{"formula": "cubic Ta (elemental tantalum)", "sg": "Im-3m", "xc": "SCAN", "atomic volume [Å^3/atom]": 17.6, "measured": "volume 18.06 Å³/atom (diffraction)"}
{"formula": "LaYV2O6", "sg": "P4/mmm", "xc": "PET-OMat-S (machine-learned potential)", "atomic volume [Å^3/atom]": 12.1}